DFT results

Formula, Symmetry, Case, measured, Functional, Result
Br2 Cl4 Cs2 Pb1, "I4/mmm, tetragonal", -, -, RS-DDH, calculated smallest direct gap 3.436 eV
scheelite hafnium germanate, -, -, -, MN15, calculated smallest direct gap 8.447 eV
La2Ti2O7, C2/m, -, "La2Ti2O7 (monoclinic perovskite, P21): band gap = 3.8 eV", DFT-HSE06, calculated smallest direct gap 5.884 eV
wurtzite cadmium telluride, -, "+3% biaxial strain in the (11-20) plane, other dimensions held", "CdTe (P63mc): band gap = 1.47 eV (film, UV-Vis absorption)", r²SCANh+SOC, "calculated smallest direct gap 1.198 eV; energy relative to the unstrained cell 17.23 meV/atom; mean in-plane stress, positive in tension 2.463 GPa"
Br2 O1 S1, "P2_1/m, monoclinic", -, -, HSE06+D3(BJ), calculated smallest direct gap 3.758 eV; shear modulus (Hill average) 4.92 GPa; Young's modulus (Hill average) 12.21 GPa; Poisson's ratio (Hill average) 0.241
Cs4HCl2Br, P2/m, -, -, PBEsol0, calculated smallest direct gap 4.997 eV
MgO, P3m1, -, "MgO (rock salt, Fm-3m): band gap = 7.83 eV", DFT-r2SCAN, calculated smallest direct gap 4.281 eV
AlN, F-43m, -1.5% uniaxial strain along [111], "AlN (F-43m): smallest direct gap = 5.93 eV (film, spectroscopic ellipsometry)", QSGW, calculated smallest direct gap 6.818 eV
ordered ZnS0.75Se0.25, "P-4m2, tetragonal", at 16 GPa, -, DFT-HSE06, calculated smallest direct gap 3.604 eV
Pb1 Se2 Te3 Zn4, "R3m, rhombohedral", -, -, RS-DDH+SOC, calculated smallest direct gap 1.034 eV
potassium azide, "R-3m, rhombohedral", -, -, DFT (LDA), calculated smallest direct gap 4.281 eV
ordered AlP0.25As0.25Sb0.5, "R3m, rhombohedral", +2.4% shear strain between [1-100] and [11-20], -, CAM-B3LYP+SOC, calculated smallest direct gap 3.581 eV; energy relative to the unstrained cell 2.152 meV/atom; shear stress 1.131 GPa
Al1 B2 N3, "I-4m2, tetragonal", "+1% biaxial strain in the (001) plane, other dimensions held", -, RS-DDH, calculated smallest direct gap 5.382 eV
As1 Rh1 Se1, "P2_13, cubic", -, -, MN12-SX, calculated smallest direct gap 2.292 eV
Pb1 S4 Sc2, "R-3m, rhombohedral", -, -, HLE17, calculated smallest direct gap 2.094 eV
ordered BaS0.25Se0.75, "P4/mmm, tetragonal", -, -, DFT (LDA), calculated smallest direct gap 1.648 eV